compound, space group, theory, remark, result, measured
CdI2-type zirconium(IV) selenide, -, HSE06+D3, without LO-TO splitting, ω_max(Γ) 268 cm^-1, -
Cr3B4, Immm, r²SCAN+rVV10, -, a-axis length 2.923 Å; lattice parameter b 2.982 Å; c 12.864 Å, "a = 2.952, b = 2.986, c = 13.02 Å (diffraction, on the paper's own axes)"
rock salt europium monoselenide, -, HSE06, -, shear modulus of a randomly oriented polycrystal 30.6 GPa; Young's modulus (isotropic average) 74.4 GPa; polycrystalline Poisson's ratio ν 0.215; C11 105 GPa; C12 12.7 GPa; C13 12.7 GPa, "C11 116 GPa (cubic, 77 K), C12 12 GPa (cubic, 77 K)"
palmierite-type tristrontium phosphate, -, rev-vdW-DF2, -, compression modulus 94 GPa, "bulk modulus 89.5 GPa (powder, room-temperature synchrotron XRD in multianvil press to 20 GPa)"
hexagonal yttrium monoaluminate, -, HSE06, -, mean atomic volume 12 Å^3/atom, volume 12.34 Å³/atom (diffraction)
Th3N4, R-3m, BLYP, -, a-axis length 3.913 Å; c 28.208 Å, "a = 3.871, c = 27.385 Å (Al4C3 type, 298 K, X-ray powder diffraction)"
cadmium monoantimonide (CdSb), Pbca, LAK, -, mean atomic volume 32 Å^3/atom, volume 28.46 Å³/atom (diffraction)
Sr₃Cr₂O₈ (strontium chromium oxide), R-3m, PBE, -, mean atomic volume 14 Å^3/atom, volume 13.89 Å³/atom (diffraction)
anglesite (plumbous sulfate), -, PBEsol, -, computed Eg (direct) 4.31 eV, -
strontianite (strontium carbonate), -, LDA, -, E_form -2.6 eV/atom, "formation enthalpy -1218 kJ/mol, or -2.525 eV/atom (strontianite, 298 K)"
rock salt columbium carbide, -, rev-vdW-DF2, "the same as its TO mode, since it is a metal in this method", LO phonon frequency at Γ 529 cm^-1, -
Tl2TeBr6, P4/mnc, vdW-DF2, -, E_form -0.7 eV/atom, -
Ag₂MoI₄O₁₄, C2/c, r2SCAN, -, mean atomic volume 15 Å^3/atom, "volume 14.80 Å³/atom (293 K, diffraction)"
C15 HoRh₂, -, LDA, -, a-axis length 7.346 Å, a = 7.426 Å (C15 Cu2Mg type)
cubic perovskite potassium trifluoromanganate, -, HSE06+D3, -, Mn spin moment 4.23 Bohr magnetons, "ordered moment 5 μB (perovskite, for Mn)"
Ba₂CuTeO₆, C2/m, PBE+D3, the highest polar mode's, zone-center transverse-optic mode frequency ωTO 641 cm^-1, -